First-principles data

When In5GaP6 (P3m1, no. 156) is calculated with GFN1-xTB (tight binding), the cell volume per atom is 25.8 Å^3/atom.

When ordered Ta1.5Nb0.5O5 (Pm, no. 6) is calculated with LDA, the cell volume per atom is 13.5 Å^3/atom.

When EuSrVO4 (I4mm) (-2% uniaxial strain along [100]) is calculated with PET-OMat-S (machine-learned potential), the E_strain is 1.698 meV atom⁻¹ and the applied uniaxial stress (σ > 0 for tension) is -2.348 GPa.

When PtH4 (I4_1md, no. 109) (ε_biax = +2% in the (001) plane, all other strains zero) is calculated with PET-OMAD-S (machine-learned potential) (remark: without LO-TO splitting), the maximum zone-center phonon frequency (no LO-TO splitting) is 2257 cm^-1.

We ran GGA-PBEsol on Pt2CuTi (P4/mmm) (at 16 GPa) and found that its cell volume per atom is 13.2 Å^3/atom.

When Heusler MnPd2Sb (Fm-3m, no. 225) (+0.8% uniaxial deformation along [001]) is calculated with MACE-MPA-0 (machine-learned potential), the E_strain is 0.036 meV atom⁻¹ and the applied uniaxial stress (σ > 0 for tension) is 0.089 GPa.

Measurements on unstrained ZnS (4-layer polytype, P63mc) find a volume of 19.81 Å³/atom (diffraction). When ZnS (P3m1) (+0.8% uniaxial strain along [1-100]) is calculated with GGA-PBEsol, the cell volume per atom is 19.3 Å^3/atom.

We ran GGA-PBEsol on CuNiSe2 (P3m1, no. 156) and found that its D(E) averaged from about 0.4 eV below to about 0.4 eV above EF is 0.535 states/eV per atom.